DFT results

[SCAN] Pt₂Ge [P6₃/mmc], under 4.5 GPa: computed band-gap energy = 0.00 eV
[DFT (PBE)] Zn₂PCl [P-4m2], cell parameters taken from Ni₂PCl: nearest-neighbor distance averaged over all atoms = 2.235 Å, Zn-site bond length averaged over the 4 nearest neighbours = 2.266 Å
[DFT (PBE)] chalcopyrite ZnSiAs₂ [I-42d] (remark: doubtful): static dielectric constant ε_0 = 15.1
[DFT (PBE)] Hf4Zr3C3N4 [I4mm]: mean atomic volume = 12.3 Å3/atom
[DFT (r2SCAN)] Si [Pm-3m]: mean atomic volume = 16.1 Å3/atom; vs experimental value: Si (Fd-3m): volume = 20.02 Å³/atom (298 K, diffraction)
[DFT (PBE)] MoNbN₂ [P-6m2]: density of electronic states g(E) within roughly 0.2 eV on either side of the Fermi level = 0.470 states/eV per atom, mean Fermi velocity ⟨v_F⟩ = 3.841 10⁵ m/s
[optB86b-vdW] Fe3TlSe3 [P63/m], spins alternating (0001) planes: density of electronic states g(E) within roughly 0.4 eV on either side of the Fermi level = 0.913 states/eV per atom, largest single-site spin moment (m_max) = 2.100 μ_B
[vdW-DF-C09] Sr2SO [P4/mmm]: mean atomic volume = 22.5 Å3/atom
[DFT (PBE)] CaSb₂O₆ [P-31m], cell parameters taken from PbSb₂O₆: nearest-neighbor distance averaged over all atoms = 2.098 Å, Ca-site bond length averaged over the 6 nearest neighbours = 2.565 Å
[PBE+D3(BJ)] alpha-BeI₂ [Ibam]: longest I bond length in the first coordination shell = 2.418 Å
[rVV10] Ti₂PtPdSi₄ [Pm], (100)-plane biaxial strain: -2.4%: density of electronic states g(E) within roughly 0.2 eV on either side of the Fermi level = 0.514 states/eV per atom, strain energy = 4.956 meV per atom, average in-plane stress (tensile positive) = -2.231 GPa
[DFT (LDA)] VO₂(R), +2% uniaxial deformation along [100], cell otherwise fixed: magnetic moment = 0.29 Bohr magnetons per atom
[DFT (r2SCAN)] NbP [P-6m2], -2.25% biaxial strain in the (10-10) plane (remark: without LO-TO splitting): ω_max(Γ) = 388 cm⁻¹; vs experimental value: unstrained NbP (I41md): highest zone-centre phonon = 391 cm⁻¹ (single crystal, Raman at room temperature)
[rev-vdW-DF2] BN [Fmm2], +2.4% uniaxial deformation along [100]: longest N bond length in the first coordination shell = 1.470 Å, mean ε_trans = -0.452 %
[DFT (PBE)] CePd₂P₂ [I4/mmm]: density = 8.051 g/cc, nearest-neighbor distance averaged over all atoms = 2.519 Å, lattice parameter a = 4.106 Å, lattice constant c = 10.15 Å, Ce-site bond length averaged over the 16 nearest neighbours = 3.189 Å; vs experimental value: a = 4.159, c = 9.901 Å (ThCr2Si2-type tetragonal, 300 K, powder XRD)
[DFT (PBE)] ZnSiN₂ [P-6m2] (remark: without LO-TO splitting): ω_max(Γ) = 568 cm⁻¹
[rVV10] ZrPdS4 [P2/m], +1.2% biaxial strain in the (100) plane: lattice parameter a = 5.597 Å, lattice parameter b = 3.714 Å, lattice constant c = 6.117 Å, density = 4.257 g/cc, nearest-neighbor distance averaged over all atoms = 2.499 Å, minimum distance from Pd to its nearest neighbors = 2.471 Å
[GW (G₀W₀@PBE)] KH [Fm-3m]: computed smallest valence-to-conduction band gap at the same k-point = 6.121 eV
[PET-OMat-S (machine-learned potential)] Zn₂SeTe [R3m]: G_VRH = 23.06 GPa, isotropic Young's modulus in the Voigt–Reuss–Hill (VRH) scheme = 59.56 GPa, second-order elastic constant C11 = 83.87 GPa, second-order elastic constant C12 = 31.47 GPa, second-order elastic constant C13 = 26.76 GPa, second-order elastic constant C33 = 90.16 GPa
[DFT (LDA)] ReSTe [P-6m2]: density of electronic states g(E) within roughly 0.2 eV on either side of the Fermi level = 0.880 states/eV per atom
[r2SCANh] ScGe₂SbTe₅ [P3m1], +1.5% shear deformation between [1-100] and [0001]: computed smallest valence-to-conduction band gap at the same k-point = 0.741 eV
[revPBE] TiNbSi₄ [Pmma], (001)-plane biaxial strain: -4.5%: density of electronic states g(E) within roughly 0.4 eV on either side of the Fermi level = 0.361 states/eV per atom
[DFT (r2SCAN)] RuGe [Pm-3m], cell parameters taken from RuSi: nearest-neighbor distance averaged over all atoms = 2.525 Å, Ge-site bond length averaged over the 8 nearest neighbours = 2.525 Å
[PBEsol+D3(BJ)] MgZn2Se3 [P3m1]: computed band-gap energy = 1.44 eV